PBE predicts that a (111) film of Ni (film thickness ~10 Å) has a magnetic moment per atom of 0.66 Bohr magnetons per atom. PBE+SOC predicts that a (100)-oriented surface of body-centered tetragonal Sn [I4/mmm] (10.9 Å slab) has a theoretical band-gap energy of 0.00 eV. As measured, bulk Sn (α (gray tin), Fd-3m) has a band gap of 0.0 eV (zero-gap). vdW-DF2 predicts that a sheet of Cu2SO4 [Fddd] (3-layer-thick film) has a VBM depth below vacuum of 5.74 eV. HSE06 predicts that a sheet of Hf2TiSnS8 [P2/m] (1-layer) has a theoretical lowest direct bandgap of 1.524 eV. MACE-MPA-0+D3(BJ) (machine-learned potential) predicts that YGaAlN3 [P2_1] has a Voigt–Reuss–Hill shear modulus of 67.39 GPa, an E_VRH of 177.7 GPa, a ν (Hill average) of 0.319, a polycrystalline longitudinal elastic wave velocity vl of 7.154 km/s, a shear sound speed (polycrystalline) of 3.691 km/s and a θD from the mean sound velocity of 526.8 K. r2SCAN+rVV10 predicts that a neutral missing Fe atom in marcasite FeS2 (supercell size: 24 atoms, chemical potential limit: S-rich) (remark: doubtful: it includes the strain energy of another functional's geometry) has a formation enthalpy of 1.06 eV. PBEsol predicts that a (110) film of PdIn (film thickness ~14 Å) has an a-axis lattice constant of 3.244 Å, a lattice parameter b of 4.588 Å, a nearest-neighbor distance averaged over all atoms of 2.762 Å and an out-of-plane distance between the outermost atoms of 11.75 Å. PET-MAD-S 1.6 (machine-learned potential) predicts that a (110)-oriented surface of zinc-blende CuCl (9.6 Å slab) has a surface energy per unit area of 0.06 J m⁻². r2SCAN predicts that GeSi2C2Sn [I-4m2] has an a-axis lattice constant of 3.494 Å, a cell length c of 15.18 Å, a volumetric mass density of 4.866 g cm⁻³, a nearest-neighbor distance averaged over all atoms of 2.084 Å and a shortest interatomic distance of 2.004 Å. PBE predicts that a (10-10)-oriented surface of NiAs-type TiS (11.0 Å slab) (remark: doubtful: it includes the strain energy of another functional's geometry) has a surface energy per unit area of 1.06 J m⁻². revPBE gives a (110)-oriented surface of rock-salt CaTe [Fm-3m] (6.7 Å slab) a theoretical lowest direct bandgap of 1.055 eV. PBEsol predicts that LaB6 [Pm-3m] has a volume per atom of 10.1 A^3/atom. In experiments on it, the volume is 10.26 Å³/atom (diffraction).